Calculated properties

DFT-PBEsol predicts that a (001) slab of rock-salt SnTe (Fm-3m) (15.7-Å-thick slab) has a mean nearest-neighbour distance of 3.026 Å, a film thickness (nucleus to nucleus) of 12.47 Å and a minimum distance between any two atoms of 2.978 Å.
DFT-PBE predicts that CrTaO4 (Cmmm) has a bulk modulus of 213 GPa. When CrTaO4 (alloy, P42/mnm) is measured, the bulk modulus is 181 GPa.
DFT-PBEsol predicts that YSc3In2P6 (C2/m) has a formation energy from the elements of -1.0 eV/atom.
PW91 gives Si3Ge2C (Pm) a near-Fermi-level density of states (DOS, window half-width ≈ 0.4 eV) of 0.119 states/eV per atom.
DFT-PBE predicts that a F_O center (site 2 of 6) in ordered Hf0.75Zr0.25O2 (Pmm2) (substituted fraction x = 1/16) (remark: doubtful) has a total spin magnetic moment of the cell of 0.000 μB and a largest on-site spin moment of 0.000 μB.
DFT-r2SCAN predicts that YScN2 (P4/nmm) has a directionally averaged hole effective mass (harmonic mean) of 0.371 m_0.
SevenNet-l3i5+D3(BJ) (machine-learned potential) predicts that ordered Mg0.5Cd0.5Cl2 (C2/m) has a G_VRH of 11.26 GPa, a Hill-averaged Young's modulus of 28.69 GPa and a ν (Hill average) of 0.274.
DFT-r2SCAN gives a (100) slab of PdAuSn8 (C222) (13.2-Å-thick slab) (remark: doubtful) a near-Fermi-level density of states (DOS, window half-width ≈ 0.2 eV) of 0.438 states/eV per atom.
PET-OMAD-S (machine-learned potential) predicts that Pb6TeSe2S3 (C2/m) has a formation energy from the elements of -0.5 eV/atom.
EAM (force field) predicts that NiAgAl2 (C2/m) (remark: doubtful: it relaxed to a cell whose proportions differ from the given one's by over 8%) has a bulk modulus of 120 GPa.
DFT-PBE gives Cs2CdHgBr6 (P-3m1) a formation energy from the elements of -1.2 eV/atom.
MACE-MPA-0+D3(BJ) (machine-learned potential) gives a sheet of γ-InSe (1L) a cleavage energy Ecl of 0.3 J m-2.
DFT (LDA) gives a (010) slab of TaNbAsP (Imm2) (5.1-Å-thick slab) a near-Fermi-level density of states (DOS, window half-width ≈ 0.2 eV) of 0.905 states/eV per atom.
optB88-vdW gives a neutral Nb-on-W antisite in NbWSi4 (Cmmm) (36-atom cell, from the pure elements) (remark: doubtful: it includes the strain energy of another functional's geometry) a formation energy E_f of -0.2 eV.
DFT-PBE gives Al substituting for Ge (site 1 of 2) in HfSnGe2O8 (I-4) (1 in 8) a unit-cell edge length a of 4.867 Å, a c-axis lattice parameter of 10.78 Å, a doped-site bond distance d_avg, averaged over the 4 nearest neighbours of 1.821 Å and a volumetric strain based on volume per atom of -0.009 %.
DFT-PBEsol predicts that a (11-20) slab of CdGeN2 (P3m1) (6.6-Å-thick slab) has a mean nearest-neighbour distance of 1.908 Å, a film thickness (nucleus to nucleus) of 5.633 Å and a minimum distance between any two atoms of 1.763 Å.